Q: What does MGGAC give for a neutral vacancy on the selenium sublattice (V_Se) (next to 4 Ni) in Ni5GaSe8 (I-4m2) (28-atom simulation cell)?
A: The density of states within about 0.4 eV of the Fermi level is 0.628 states/eV per atom.

Task: estimate the r2SCAN+rVV10+SOC result for a tin-on-bismuth substitution (Sn_Bi) in BaPd4Bi2 (P4_2/mnm) (1 in every 8 substituted) (remark: doubtful: it includes the strain energy of another functional's geometry).
Answer: substitution energy -0.48 eV

Q: What does r2SCAN give for a (10-11) slab of Fe6Ga (R-3m) (thickness t = 10.2 Å)?
A: The surface energy is 2.58 J/m².

Task: estimate the LDA result for Co3ZnGa2 (P4/mmm).
Answer: density of states within about 0.4 eV of the Fermi level 0.598 states/eV per atom

Task: estimate the AM05 result for a lanthanum-on-barium substitution (La_Ba) in BaYBSe4 (P2_1/m) (1 in every 8 substituted) (remark: doubtful: it includes the strain energy of another functional's geometry).
Answer: substitution energy 1.54 eV

Task: estimate the r2SCAN+rVV10 result for a hafnium-on-zirconium substitution (Hf_Zr) in Zr2VFe3 (R-3m) (1 in every 8 substituted) (remark: doubtful).
Answer: density of states within about 0.4 eV of the Fermi level 0.764 states/eV per atom, spin polarisation near the Fermi level 19.59 %, net spin moment of the cell 15.54 μB and largest spin moment on one atom 2.395 μB

Q: What does r2SCAN give for a neutral Al vacancy (site 1 of 6) in PtNi2Cu3Al6 (P4mm) (48-atom cell)?
A: The density of states within about 0.4 eV of the Fermi level is 0.288 states/eV per atom.

Q: What does OFR2 give for a (100) slab of BaMgO2 (P4/nmm) (thickness t = 9.8 Å)?
A: The electron affinity is 1.15 eV.

Task: estimate the PET-OMAD-S+D3(BJ) (machine-learned potential) result for ZrH2S2 (C2/m).
Answer: shear modulus (Hill average) 14.42 GPa, Young's modulus (Hill average) 34.96 GPa and Poisson's ratio (Hill average) 0.212

Q: What does PBEsol give for a (10-10) slab of Cr2Mn (P-3m1) (thickness t = 10.2 Å)?
A: The surface energy is 3.52 J/m².

Q: What does PET-OMAD-S (machine-learned potential) give for Y2RhGa3 (P6_3/mmc)?
A: The shear modulus (Hill average) is 54.85 GPa, the Young's modulus (Hill average) is 137.8 GPa, the elastic constant C11 is 147.1 GPa, the elastic constant C12 is 52.30 GPa, the elastic constant C13 is 69.53 GPa and the elastic constant C33 is 181.6 GPa.

Q: What does HSEsol give for a (110) slab of Mg4Cu5Zn (P4/mmm) (thickness t = 4.4 Å) (remark: doubtful)?
A: The density of states within about 0.2 eV of the Fermi level is 0.370 states/eV per atom.

Task: estimate the r2SCAN+D3(BJ) result for a sheet of Mg3Sn5O8 (Cmm2) (layer count 2) (remark: doubtful).
Answer: electron affinity 3.45 eV

Q: What does PBEsol give for a (001) slab of BaCuAs (P2_13) (thickness t = 9.9 Å)?
A: The computed band gap is 0.86 eV.

Q: What does r2SCAN+SOC give for a (100) slab of LuPb2 (I4/mmm) (thickness t = 5.8 Å)?
A: The computed band gap is 0.00 eV.

Task: estimate the B3PW91 result for a neutral vacancy on the cadmium sublattice (V_Cd) (site 1 of 2) in PbCd2Hg2Se5 (P1) (30-atom simulation cell).
Answer: computed widest gap near the Fermi level 1.102 eV

Q: What does GFN1-xTB (tight binding) give for HfGe6C7 (Imm2)?
A: The computed band gap is 2.20 eV.

Q: What does r2SCAN+D3(BJ)-ATM give for the (101) surface of Au2In (I4/mcm) (11.4 Å film)?
A: The surface energy is 0.96 J/m².

Task: estimate the r2SCAN result for a cadmium-on-antimony substitution (Cd_Sb) in Ti2PSb (P6_3/mmc) (12.5% Cd doping).
Answer: density of states within about 0.4 eV of the Fermi level 0.538 states/eV per atom

As measured, La2CrO6 (C2/c) has a volume of 14.26 Å³/atom (diffraction).
Task: estimate the SevenNet-l3i5 (machine-learned potential) result for La2CrO6 (C2/c).
Answer: volume 14.5 Å³ per atom

Q: What does r2SCAN+rVV10 give for Pt substituting for Au (next to 4 Al, 1 Au and 5 Mn) in Mn2Au3Al (P4mm) (1 in 12)?
A: The density of states within about 0.4 eV of the Fermi level is 0.284 states/eV per atom, the spin polarisation near the Fermi level is -2.47 %, the net spin moment of the cell is 34.49 μB and the largest spin moment on one atom is 4.266 μB.

Task: estimate the PBEsol result for BaSrCa2Cu (P2/m).
Answer: lattice constant a 5.802 Å, lattice constant b 5.788 Å and lattice constant c 5.961 Å

Task: estimate the r2SCAN result for V2TaNbO8 (Immm) (remark: doubtful: the run may have ended in a false, metastable or unconverged electronic or spin state).
Answer: density of states within about 0.4 eV of the Fermi level 0.360 states/eV per atom and spin polarisation near the Fermi level 95.34 %

Q: What does PBEsol give for Gd substituting for Bi in Bi2O2Se (I4/mmm) (1 in 10)?
A: The lattice constant a is 3.868 Å, the lattice constant c is 12.13 Å, the mean distance from the doped site to its 4 nearest neighbours is 2.295 Å and the change in volume per atom is -0.451 %.